[hybrid DFT (HSE06)] tetragonal YNbO4 (space group I41/a), at 4 GPa: theoretical minimum direct band gap = 5.768 eV [measured: YNbO4 (C2/c) at ambient pressure: optical gap = 4.1 eV (absorbance spectrum)]
[DFT (PBEsol)] trigonal Rb3ClBr2 (space group P-3m1, no. 164), cell parameters taken from Cs3ClBr2: theoretical minimum direct band gap = 3.995 eV
[DFT (r2SCAN)] monoclinic Ba2Bi2O5 (space group P2_1/c, no. 14), under an applied pressure of 1.5 GPa: theoretical minimum direct band gap = 2.351 eV
[HISS] C18H10S4 (space group P-1): theoretical minimum direct band gap = 1.656 eV, hole effective mass (harmonic mean over directions) = 1.574 m0
[mTASK] tetragonal In2Al3As4P (space group I-4m2, no. 119): theoretical minimum direct band gap = 2.276 eV
[hybrid DFT (HSE06)] cubic MgZn3Se4 (space group P-43m, no. 215), cell parameters taken from MgZn3Po4: theoretical minimum direct band gap = 1.271 eV, hole effective mass (harmonic mean over directions) = 0.292 m0, elastic modulus C11 = 29.83 GPa, elastic modulus C12 = -2.69 GPa, elastic modulus C44 = -27.44 GPa
[hybrid DFT (HSE06)] In2B3N5 (space group I-4m2), at 2 GPa: theoretical minimum direct band gap = 1.724 eV
[PBEsol+D3(BJ)] triclinic C14H14Cl2HgN2O (space group P-1, no. 2): theoretical minimum direct band gap = 2.174 eV
[hybrid DFT (HSE06)] monoclinic LuSbO4 (space group P2_1/c, no. 14), cell parameters taken from LuBiO4: theoretical minimum direct band gap = 3.675 eV
[DD-r2SCANH] monoclinic KRb3Na2Ir2Br12 (space group Cm, no. 8): theoretical minimum direct band gap = 4.600 eV
[DFT (PBEsol)] GeSe2 (space group Fdd2), +3.6% shear strain between [100] and [010]: theoretical minimum direct band gap = 1.440 eV [measured: unstrained GeSe2 (P21/c): band gap = 2.5 eV (crystalline)]
[WC] hexagonal Ne (space group P6_3/mmc, no. 194): theoretical minimum direct band gap = 12.39 eV [measured: Ne (fcc, Fm-3m): band gap = 21.7 eV]
[GW (G0W0 from r2SCAN)] tetragonal W3MoO12 (space group I4mm, no. 107), uniaxial [100] strain of +2.4%, laterally clamped: theoretical minimum direct band gap = 1.032 eV, median energy of optical transitions = 5.104 eV
[hybrid DFT (HSE06)] tetragonal BaZrO3 (space group I4/mcm, no. 140), +4.5% [100]/[001] shear strain: theoretical minimum direct band gap = 4.693 eV, median energy of optical transitions = 9.867 eV [measured: unstrained BaZrO3 (cubic perovskite, Pm-3m): smallest direct gap = 5.3 eV (Γ-Γ)]
[evGW0@r2SCAN] Ti4Co3IrAs4 (space group P-43m): theoretical minimum direct band gap = 1.740 eV, median energy of optical transitions = 4.197 eV
[CAM-B3LYP] monoclinic TeAsBr (space group C2/m, no. 12) (remark: doubtful: the k-mesh, or the interpolation on it, may be too coarse): theoretical minimum direct band gap = 4.160 eV
[hybrid DFT (HSE06)] Ag4Cd2SnGeS8 (space group Pm), at 3 GPa: theoretical minimum direct band gap = 1.697 eV
[RS-DDH+SOC] rhombohedral RhTeBr (space group R3m, no. 160): theoretical minimum direct band gap = 1.739 eV
[HSE06+D3(BJ)] beta-InSe, P63/mmc symmetry prior to optimization: theoretical minimum direct band gap = 1.224 eV [measured: band gap = 1.34 eV (as the energy of the lowest free exciton, at 17 K, by optical absorption, on a single crystal)]
[DFT (LDA)] monoclinic IrSbS (space group P2_1/c, no. 14): theoretical minimum direct band gap = 1.037 eV
[DD-r2SCANH+SOC] cubic Sr3CdO4 (space group Pm-3m, no. 221): theoretical minimum direct band gap = 3.012 eV
[M05-2X] triclinic C52H62Si2 (space group P-1, no. 2), under an applied pressure of 3 GPa: theoretical minimum direct band gap = 2.347 eV
[HISS] monoclinic HfPd2Se6 (space group C2/m, no. 12): theoretical minimum direct band gap = 1.178 eV
[DSH] monoclinic Sr2ZrHfO6 (space group C2/m, no. 12): theoretical minimum direct band gap = 6.830 eV
[MS0] C9H8BrNO2 (space group P-1): theoretical minimum direct band gap = 2.320 eV
[RS-DDH] orthorhombic C2H10N2O5 (space group P2_12_12, no. 18), biaxial ε∥ = +2.4%, (100) plane: theoretical minimum direct band gap = 7.568 eV
[DFT (PBEsol)] γ-Si3N4 (space group Fd-3m), -0.8% uniaxial strain along [110]: theoretical minimum direct band gap = 3.218 eV [measured: unstrained Si3N4 (cubic spinel, Fd-3m): band gap = 4.8 eV (powder, soft X-ray absorption and emission spectroscopy)]
[DFT (r2SCAN)] monoclinic K2AuCuSe2 (space group C2/m, no. 12), biaxial ε∥ = -1.5%, (010) plane: theoretical minimum direct band gap = 1.688 eV
[vdW-DF2] monoclinic Sn4Se5S3 (space group Pm, no. 6): theoretical minimum direct band gap = 0.464 eV
[sX-LDA] Li2GeSe3 (space group Cc): theoretical minimum direct band gap = 2.254 eV
[hybrid DFT (HSE06)] trigonal RaTiSeO6 (space group P312, no. 149), under an applied pressure of 6 GPa: theoretical minimum direct band gap = 3.379 eV
[revPBE0] orthorhombic C4H10N2O2 (space group Pnma, no. 62), biaxial ε∥ = +1.6%, (100) plane: theoretical minimum direct band gap = 6.935 eV